{"formula": "Bi2O2Se (bismuth oxyselenide)", "sg": "C2/c, No. 15", "xc": "HSE", "volume [Å³/atom]": 20.4, "experiment": "Bi2O2Se (I4/mmm): volume 18.49 Å³/atom (diffraction)"}
{"formula": "Pd3ZnIn2", "sg": "P4/mmm, No. 123", "xc": "r²SCAN", "volume [Å³/atom]": 16.3}
{"formula": "ZrBrCl", "sg": "R3m", "xc": "BEEF-vdW", "volume [Å³/atom]": 24.9}
{"formula": "MgYAl", "sg": "P63/mmc", "xc": "PET-OMAD-S (machine-learned potential)", "volume [Å³/atom]": 22.3}